Simulation summary

Compound	Symmetry	Case	Method	Remark	Result	experimental value
Nb	Fddd	+0.75% biaxial strain in the (010) plane	MGGAC	-	density of states within about 0.2 eV of the Fermi level 1.047 states/eV per atom; mean Fermi velocity 5.749 10⁵ m/s	-
calcium metaantimonate	C2/m	-	r2SCAN+D3(BJ)-ATM	doubtful: it includes the strain energy of another functional's geometry	formation energy -2.0 eV/atom	-
ZnSiPSb	Cc	+0.75% isotropic strain within the (001) plane	r²SCAN	doubtful	mean electronic relative permittivity 12.27; long-wavelength refractive index (mean over directions) 3.503	-
zincblende cadmium telluride	-	-	PET-OMAD-S (machine-learned potential)	-	mean lattice thermal conductivity at 300 K 7.025 W/(m K); mean lattice thermal conductivity at 300 K with a single isotope of each element 7.197 W/(m K)	thermal conductivity 7.5 W/(m K) (300 K)
Ga7P5As2	R3m	-	SevenNet-l3i5+D3(BJ) (machine-learned potential)	without LO-TO splitting	highest zone-center phonon 354 cm-1	-
CaAl2As2	R-3m	constrained to the CaIn2As2 lattice	HSE	-	computed band gap 0.6 eV	-
MnCoPtAl	F-43m	-	DFT-LDA	-	density of states within about 0.2 eV of the Fermi level 0.393 states/eV per atom; mean Fermi velocity 4.771 10⁵ m/s; spin polarisation near the Fermi level 8.28 %; largest spin moment on one atom 3.354 μB	-
CsTaF3	Pm-3m	-	GGA-PBEsol	doubtful: a missing or small moment may come from starting with too little spin, or none	density of states within about 0.4 eV of the Fermi level 0.890 states/eV per atom	-